Calculated properties

| formula | symmetry | case | method | remark | result | expt. |
|---|---|---|---|---|---|---|
| As1 Pt5 Y1 | P4/mmm, tetragonal | - | revTPSS | doubtful: it includes the strain energy of another functional's geometry | formation energy -0.68 eV/atom | - |
| Al2 Zr1 | P6/mmm, hexagonal | - | PBEsol | - | volume 17.7 Å³/atom | - |
| GaAl2As3 | P3m1 | +2% biaxial strain in the (10-10) plane | PBE0-1/3 | - | calculated smallest direct gap 2.959 eV | - |
| S3 Sn2 Te1 | P3̄m1, trigonal | - | MACE-MPA-0+D3(BJ) (machine-learned potential) | - | formation energy -0.41 eV/atom | - |
| Fr2Ag3Au3S4 | P-1 | - | r²SCAN | - | transverse speed of sound in a polycrystal 0.981 km/s; elastic Debye temperature 103.1 K | - |
| Cu1 Li1 Pt2 | Pmmm, orthorhombic | on the lattice of Pt2CuZn | LDA | - | density of states within about 0.2 eV of the Fermi level 0.798 states/eV per atom; mean Fermi velocity 3.696 10⁵ m/s | - |
| tetragonal PbTiO3 | P4mm | +1% uniaxial strain along [100] | PET-OMAD-S (machine-learned potential) | - | volume 12.6 Å³/atom | unstrained PbTiO3 (P4mm): volume 12.66 Å³/atom (90 K, diffraction) |
| Au2 Ge2 Y1 | I4/mmm, tetragonal | at 6 GPa | HSE06 | - | calculated band gap 0.00 eV | - |
| Cl4 In2 Rb1 Tl1 | P2/m, monoclinic | +1.2% biaxial strain in the (010) plane | r²SCAN | - | energy relative to the unstrained cell 0.763 meV/atom; mean in-plane stress, positive in tension 0.299 GPa | - |
| cristobalite-type BPO₄ | I4̄, tetragonal | - | PBEsol | without LO-TO splitting | highest zone-center phonon frequency 1098 cm-1 | - |
| Al1 In1 N4 Sc2 | P3m1, trigonal | - | r²SCAN | - | formation energy -1.32 eV/atom | - |
| chalcopyrite ZnSnP2 | I-42d | - | PBEsol | - | formation energy -0.18 eV/atom | formation enthalpy -86.6 kJ/mol |
| Nb1 Pt1 Ru2 | P4/mmm, tetragonal | - | WC | - | formation energy -0.41 eV/atom | - |
| Ag1 Li1 Na1 Sb1 | P6₃mc, hexagonal | +1% biaxial strain in the (0001) plane | r²SCAN | - | strain normal to the (0001) plane -0.260 % | - |
| Au1 Li2 Zn1 | F4̄3m, cubic | - | PBEsol | - | density of states within about 0.2 eV of the Fermi level 0.324 states/eV per atom; mean Fermi velocity 9.339 10⁵ m/s; shear modulus (Hill average) 22.32 GPa; Young's modulus (Hill average) 60.19 GPa; Drude plasma energy (mean over directions) 7.514 eV; resistivity times mean free path, ρλ (mean over directions) 8.814 10⁻¹⁶ Ω m² | - |
| HfCoNiSi3 | R3m | +1% biaxial strain in the (0001) plane | PBEsol | - | density of states within about 0.2 eV of the Fermi level 0.364 states/eV per atom; energy relative to the unstrained cell 2.319 meV/atom; mean in-plane stress, positive in tension 2.617 GPa | - |
| MgBe2Zn2S5 | R3m | - | PET-OMAD-S (machine-learned potential) | - | bulk modulus 76 GPa | - |
| Ca2Pb | Fm-3m | - | TASK | - | calculated smallest direct gap 1.511 eV | Ca2Pb (PbCl2 type, Pnma): band gap 0.46 eV |
| Mo2Ru | Fd-3m | - | r²SCAN | - | density 10.49 g/cm³; mean distance to the nearest neighbour 2.686 Å; lattice constant a 7.184 Å; mean distance from Mo to its 6 nearest neighbours 2.540 Å | - |
| N3 Nb2 Ta1 | P4/mmm, tetragonal | - | WC | - | formation energy -0.98 eV/atom | - |
| Ge1 Sb1 | Fm3̄m, cubic | - | r²SCAN | - | density 6.726 g/cm³; mean distance to the nearest neighbour 2.884 Å; lattice constant a 5.769 Å; mean distance from the Ge site to its 6 nearest neighbours 2.884 Å | - |
| Ge1 Sn1 | F4̄3m, cubic | +3% biaxial strain in the (001) plane | PET-OMat-S (machine-learned potential) | - | energy relative to the unstrained cell 10.13 meV/atom; mean in-plane stress, positive in tension 1.832 GPa | - |
| Cu1 O2 Sr1 | Cmcm, orthorhombic | - | HSE06 | - | volume 14.3 Å³/atom | - |
| Cd3 Hg1 S3 Te1 | R3m, rhombohedral | - | PBEsol | - | formation energy -0.45 eV/atom | - |